First-principles data

Al5NiTi4 (space group P4/mmm)
functional: r2SCAN+rVV10
density of states within about 0.2 eV of the Fermi energy: 0.653 states/eV per atom

Cu8Al (space group C2/m)
functional: BLYP
remark: doubtful
density of states within about 0.2 eV of the Fermi energy: 0.285 states/eV per atom

Bi2SnZr6 (space group P-62m)
functional: AM05
density of states within about 0.2 eV of the Fermi energy: 0.445 states/eV per atom

Fe2Si (space group P-3m1)
functional: TASK
density of states within about 0.2 eV of the Fermi energy: 0.723 states/eV per atom
spin polarization near EF: -43.39 %
maximum atom-resolved spin moment: 2.739 μB

C2Fe2La (space group I4/mmm)
functional: optPBE-vdW
density of states within about 0.2 eV of the Fermi energy: 0.726 states/eV per atom

C2Sc2Ta (space group C2/c)
functional: HISS+SOC
density of states within about 0.2 eV of the Fermi energy: 0.247 states/eV per atom

Mn3TaZr2 (space group P4/mmm), +1.6% [001] uniaxial strain, lateral dimensions fixed
functional: optPBE-vdW
density of states within about 0.2 eV of the Fermi energy: 0.984 states/eV per atom
maximum atom-resolved spin moment: 0.716 μB

PtCoSn (space group C2/m)
functional: DFT (LDA)
density of states within about 0.2 eV of the Fermi energy: 0.944 states/eV per atom
spin polarization near EF: -50.27 %
maximum atom-resolved spin moment: 0.882 μB

Ti3AuIn2 (space group P4/mmm), +3% biaxial strain in the (001) plane, other dimensions held
functional: DFT-r2SCAN
density of states within about 0.2 eV of the Fermi energy: 0.900 states/eV per atom
strain energy per atom: 23.91 meV atom⁻¹
mean biaxial stress (tension positive): 6.891 GPa

Pd4PtRuSi3 (space group Amm2)
functional: DFT-HSE06
density of states within about 0.2 eV of the Fermi energy: 0.274 states/eV per atom

RuSn3Sr (space group I4mm)
functional: SCAN+rVV10
density of states within about 0.2 eV of the Fermi energy: 0.698 states/eV per atom

Cu4PtRh3 (space group P2/m), same cell size and shape as Co3PtCu4
functional: optPBE-vdW
density of states within about 0.2 eV of the Fermi energy: 0.801 states/eV per atom

CrOSn2Ti5 (space group Cm)
functional: DFT-HSE06
density of states within about 0.2 eV of the Fermi energy: 0.514 states/eV per atom

CaCuFeP2 (space group I-4m2)
functional: DFT-PBEsol
remark: not the ground state
density of states within about 0.2 eV of the Fermi energy: 0.570 states/eV per atom
spin polarization near EF: -44.10 %
polycrystalline shear modulus in the Voigt-Reuss-Hill approximation: 76.13 GPa
Young's modulus E in the Hill approximation: 184.2 GPa
elastic stiffness constant C11: 208.8 GPa
elastic stiffness constant C12: 52.38 GPa

rock salt HgO (space group Fm-3m), initial space group I4/mmm
functional: DFT-r2SCAN
density of states within about 0.2 eV of the Fermi energy: 0.375 states/eV per atom
average Fermi velocity: 3.023 10⁵ m/s
ΔE relative to the B1 phase: 0.00 meV atom⁻¹

LaSn (space group Cmcm), +3% [100]/[010] shear strain
functional: DFT-PBEsol
density of states within about 0.2 eV of the Fermi energy: 0.836 states/eV per atom
average Fermi velocity: 3.222 10⁵ m/s
strain energy per atom: 2.270 meV atom⁻¹
shear stress: 0.782 GPa

B19 PtTi (space group Pmma), uniaxial [010] strain of +1.5%
functional: DFT-PBEsol
density of states within about 0.2 eV of the Fermi energy: 1.077 states/eV per atom
average Fermi velocity: 3.066 10⁵ m/s
strain energy per atom: 3.395 meV atom⁻¹
uniaxial tensile stress (negative in compression): 4.759 GPa

CCo2In2Y2 (space group C2/m), under 10 GPa pressure
functional: DFT-r2SCAN
density of states within about 0.2 eV of the Fermi energy: 0.562 states/eV per atom

Fe4NiPt (space group P6/mmm), under biaxial strain of +2% in the (0001) plane, other dimensions fixed
functional: DFT-PBEsol
density of states within about 0.2 eV of the Fermi energy: 1.388 states/eV per atom
spin polarization near EF: 18.43 %
maximum atom-resolved spin moment: 2.048 μB
orbital moment of the most magnetic element: 0.065 μB
strain energy per atom: 13.34 meV atom⁻¹
mean biaxial stress (tension positive): 8.754 GPa

Ga3Al2N2Sb3 (space group Cm)
functional: DFT-PBEsol
density of states within about 0.2 eV of the Fermi energy: 0.176 states/eV per atom

Rh6SbTa (space group P4/mmm)
functional: rMS-RPBEl
density of states within about 0.2 eV of the Fermi energy: 0.539 states/eV per atom

Mn3Sn (space group P63/mmc)
functional: DFT-r2SCAN
density of states within about 0.2 eV of the Fermi energy: 0.793 states/eV per atom
spin polarization near EF: -53.65 %
maximum atom-resolved spin moment: 3.830 μB
observed: ordered moment = 3 μB (for Mn, by neutron diffraction)

C2NbTa (space group P-6m2), under 20 GPa pressure
functional: DFT-r2SCAN
density of states within about 0.2 eV of the Fermi energy: 0.338 states/eV per atom
average Fermi velocity: 4.961 10⁵ m/s

NdNiAl2 (space group Cmcm)
functional: DFT-r2SCAN
density of states within about 0.2 eV of the Fermi energy: 0.598 states/eV per atom
spin polarization near EF: 4.50 %
maximum atom-resolved spin moment: 2.914 μB